We ran PET-OMat-S (machine-learned potential) on HfN8Sn5 (space group I-4, #82) (remark: without LO-TO splitting) and found that its ω_max(Γ) is 756 cm^-1.
When AlGaInP3 (space group P3m1, #156) (-1.5% uniaxial strain along [1-100]) is calculated with PET-OMAD-S (machine-learned potential) (remark: without LO-TO splitting), the ω_max(Γ) is 428 cm^-1.
We ran PET-OMat-S (machine-learned potential) on CdSeSn2Te2 (space group P3m1, #156) (remark: without LO-TO splitting) and found that its ω_max(Γ) is 143 cm^-1.
We ran DFT (PBE) on LuO7Si2Y (space group C2/m, #12) (remark: without LO-TO splitting) and found that its ω_max(Γ) is 1063 cm^-1.
We ran PET-OMat-S (machine-learned potential) on Cs2PbSnI6 (space group P4/mmm) (remark: without LO-TO splitting) and found that its ω_max(Γ) is 110 cm^-1.
We ran DFT (PBE) on CuGa2 (space group P4/mmm, #123) (on the lattice of Al2Cu) (remark: without LO-TO splitting) and found that its ω_max(Γ) is 242 cm^-1.
We ran MACE-MPA-0 (machine-learned potential) on CoGeIrSi (space group Pmn21, #31) (remark: doubtful: it relaxed to a cell whose proportions differ from the given one's by over 8%; without LO-TO splitting) and found that its ω_max(Γ) is 433 cm^-1.
When Cu5Nb (space group P6322, #182) is calculated with PET-MAD-S 1.6 (machine-learned potential) (remark: without LO-TO splitting), the ω_max(Γ) is 247 cm^-1.
When hexagonal Gd2O3 (space group P-3m1) is calculated with DFT (r2SCAN) (remark: without LO-TO splitting), the ω_max(Γ) is 475 cm^-1. Experiment gives Gd2O3 (Ia-3) a highest zone-centre phonon of 569 cm⁻¹ (powder, Raman).
When HfSiC2 (space group P3m1) is calculated with MACE-MPA-0 (machine-learned potential) (remark: doubtful: it relaxed to a cell whose proportions differ from the given one's by over 8%; without LO-TO splitting), the ω_max(Γ) is 638 cm^-1.
When wurtzite CSi (+2% biaxial strain in the (11-20) plane) is calculated with GFN1-xTB (tight binding) (remark: without LO-TO splitting), the ω_max(Γ) is 668 cm^-1. When unstrained CSi (3-layer polytype, F-43m) is measured, the highest zone-centre phonon is 795 cm⁻¹ (Raman).
When As2BiI2Nb (space group Imm2, #44) is calculated with PET-OMAD-S (machine-learned potential) (remark: without LO-TO splitting), the ω_max(Γ) is 252 cm^-1.
We ran PET-OMAD-S (machine-learned potential) on Si2TaTi (space group Cmmm, #65) (+0.8% biaxial strain in the (010) plane) (remark: without LO-TO splitting) and found that its ω_max(Γ) is 373 cm^-1.
We ran PET-OMAD-S (machine-learned potential) on ClFLi2 (space group P4/mmm, #123) (remark: without LO-TO splitting) and found that its ω_max(Γ) is 502 cm^-1.
When InKS2 (space group R-3m, #166) (on the lattice of KLuS2) is calculated with DFT (PBE) (remark: without LO-TO splitting), the ω_max(Γ) is 264 cm^-1.
We ran PBE+D3(BJ) on As2GaSb (space group P3m1, #156) (remark: without LO-TO splitting) and found that its ω_max(Γ) is 270 cm^-1.
When Hf3Ti2CrN6 (space group Pm) is calculated with PET-OMat-S (machine-learned potential) (remark: without LO-TO splitting), the ω_max(Γ) is 586 cm^-1.
We ran PET-MAD-S 1.6 (machine-learned potential) on AlBP2 (space group P3m1, #156) (remark: without LO-TO splitting) and found that its ω_max(Γ) is 699 cm^-1.
We ran PET-MAD-S 1.6 (machine-learned potential) on ordered Mg0.5Zn0.5Se (space group P3m1, #156) (remark: without LO-TO splitting) and found that its ω_max(Γ) is 294 cm^-1.
When As2In3P (space group I-4m2, #119) (+3% biaxial strain in the (001) plane, other dimensions held) is calculated with SevenNet-l3i5 (machine-learned potential) (remark: without LO-TO splitting), the ω_max(Γ) is 297 cm^-1.
We ran DFT (PBE) on ScLuBiAlO6 (space group R3) (remark: without LO-TO splitting) and found that its ω_max(Γ) is 642 cm^-1.
We ran PET-MAD-S 1.6 (machine-learned potential) on Se5TaV (space group C2/m, #12) (remark: without LO-TO splitting) and found that its ω_max(Γ) is 375 cm^-1.
When ordered MgTe0.25Se0.75 (space group P-43m, #215) is calculated with PET-OMat-S (machine-learned potential) (remark: without LO-TO splitting), the ω_max(Γ) is 300 cm^-1.
When ordered SnS1.25Se0.75 (space group Cm, #8) is calculated with SevenNet-0 (machine-learned potential) (remark: without LO-TO splitting), the ω_max(Γ) is 270 cm^-1.
When CdSeTe5Zn5 (space group P3m1, #156) is calculated with SevenNet-l3i5 (machine-learned potential) (remark: without LO-TO splitting), the ω_max(Γ) is 187 cm^-1.
When ordered Ge0.5Si0.5S2 (space group I-4, #82) is calculated with MACE-MPA-0+D3(BJ) (machine-learned potential) (remark: without LO-TO splitting), the ω_max(Γ) is 464 cm^-1.
When wurtzite InSb (-1% biaxial strain in the (11-20) plane) is calculated with DFT (PBE) (remark: without LO-TO splitting), the ω_max(Γ) is 169 cm^-1. In the lab, unstrained InSb (F-43m) shows a highest zone-centre phonon of 179.5 cm⁻¹ (300 K, THz-TDS and far-FTIR reflectivity).
We ran SevenNet-l3i5 (machine-learned potential) on AsBiSe4 (space group I41/a, #88) (remark: without LO-TO splitting) and found that its ω_max(Γ) is 205 cm^-1.
We ran PET-MAD-S 1.6 (machine-learned potential) on AuInS2 (space group P3m1, #156) (remark: without LO-TO splitting) and found that its ω_max(Γ) is 308 cm^-1.
When AlGaIn4N6 (space group P3m1, #156) is calculated with PET-MAD-S 1.6 (machine-learned potential) (remark: without LO-TO splitting), the ω_max(Γ) is 775 cm^-1.
We ran PET-MAD-S 1.6 (machine-learned potential) on Cs2CuBiF6 (space group P4/mmm) (remark: without LO-TO splitting) and found that its ω_max(Γ) is 378 cm^-1.
We ran bond-order (force field) on Cd3SeTe2 (space group P3m1) (-3.6% uniaxial strain along [0001], other dimensions held) (remark: without LO-TO splitting) and found that its ω_max(Γ) is 219 cm^-1.